{"compound": "(10-10)-oriented wurtzite MgTe surface", "system": "11.9 Å slab", "method": "PBE+D3", "EA [eV]": 3.35}
{"compound": "Ta3NbC4", "space_group": "I4/mmm", "system": "neutral Ta vacancy (site 2 of 2), 32-atom cell", "method": "LAK", "mean density of states in a window of roughly ±0.4 eV centred on EF [states/eV per atom]": 0.289}
{"compound": "(010)-oriented PdNiGeSi surface", "space_group": "Pmc2_1, No. 26", "system": "11.8 Å slab", "method": "DFT (LDA)", "mean nearest-neighbour distance [Å]": 2.332, "distance between the top and bottom atomic planes of the slab [Å]": 10.46, "minimum nearest-neighbour distance [Å]": 2.300}
{"compound": "cotunnite-type CaH2", "space_group": "Pnma", "system": "(010) surface, 7.1 Å film", "method": "DFT (PBEsol)", "distance between the top and bottom atomic planes of the slab [Å]": 5.961, "minimum nearest-neighbour distance [Å]": 2.121}
{"compound": "karrooite (MgTi2O5)", "system": "(001) surface plane, 15.2 Å slab", "method": "DFT (PBE)", "EA [eV]": 3.94}
{"compound": "ordered K0.75Na0.25", "space_group": "Fm-3m, No. 225", "method": "DFT (PBE)", "mean density of states in a window of roughly ±0.4 eV centred on EF [states/eV per atom]": 0.598, "Voigt–Reuss–Hill shear modulus [GPa]": 2.91, "modulus of elasticity (Hill average) [GPa]": 7.71, "mixing enthalpy (reference states: K and Na, both in space group Im-3m) [meV atom⁻¹]": -2.194, "ν (Hill average)": 0.322}
{"compound": "NbMo", "space_group": "I41/amd", "system": "(110) surface, 4.5 Å film", "method": "optB88-vdW", "E_vac − EF [eV]": 4.55}
{"compound": "(11-20)-oriented rhombohedral Bi surface", "space_group": "R-3m, No. 166", "system": "9.2 Å slab", "method": "DFT (PBEsol)", "surface formation energy [J m-2]": 0.44, "measured": "Bi (phase not stated): mean surface energy 0.501 J/m² (509 to 518 K)"}
{"compound": "(10-10)-oriented beta-Sn3N4 surface", "system": "7.6 Å slab", "method": "HSEsol", "computed bandgap energy [eV]": 0.44, "measured": "bulk Sn3N4 (Fd-3m): band gap 1.6 eV (powder, soft X-ray absorption and emission spectroscopy)"}
{"compound": "(11-20)-oriented Pb5SSe2Te2 surface", "space_group": "R3m, No. 160", "system": "4.4 Å slab", "method": "vdW-DF-C09", "ionization energy [eV]": 4.81}
{"compound": "AlInPAs", "space_group": "Cm, No. 8", "method": "PET-OMAD-S (machine-learned potential)", "formation energy [eV atom⁻¹]": -0.35}
{"compound": "Ga2AlAs3 (gallium aluminum arsenide)", "space_group": "P3m1, No. 156", "system": "neutral Ga-on-As antisite defect (Ga_As) (next to 1 Al and 3 Ga), cell size N_atoms = 54", "method": "DFT (PBE)", "average displacement of first-nearest-neighbor atoms away from the defect site [Å]": 0.018, "maximum host-atom displacement [Å]": 0.104}